Computed values

With DFT-r2SCAN, we obtain for cubic LAO an atomic volume of 10.9 Å3/atom. Experimentally, LaAlO3 (Pm-3m) has a volume of 11.11 Å³/atom (diffraction).

Calculations on tau-manganese aluminum (under biaxial strain of -2.4% in the (110) plane) with SevenNet-l3i5 (machine-learned potential) yield a softest optical mode frequency at q = 0 (negative if unstable) of 264.0 1/cm.

With DFT-r2SCAN, we obtain for AlIn2ScN4 (space group R-3m) (at 4 GPa) an atomic volume of 11.1 Å3/atom.

Calculations on Sr2CaS3 (space group P-3m1) with WC yield a calculated bandgap energy of 2.32 eV.